DFT results

DFT-PBEsol predicts that a two-dimensional crystal of MoSSe has a theoretical minimum direct band gap of 1.647 eV. GW (G0W0@PBEsol) predicts that AlVO4 (space group #113) has a theoretical minimum direct band gap of 2.234 eV. DFT-PBE predicts that Cs2RbGe3I9 (space group P-3m1) has a theoretical minimum direct band gap of 0.621 eV. GFN1-xTB (tight binding) predicts that W3MoS8 (space group #187) ((0001) in-plane biaxial strain of +1.5%) has a theoretical minimum direct band gap of 0.904 eV. Experiment gives Mo0.25W0.75S2 (alloy, P63/mmc) a band gap of 2.27 eV (1 layer, 300 K, scanning tunnelling spectroscopy).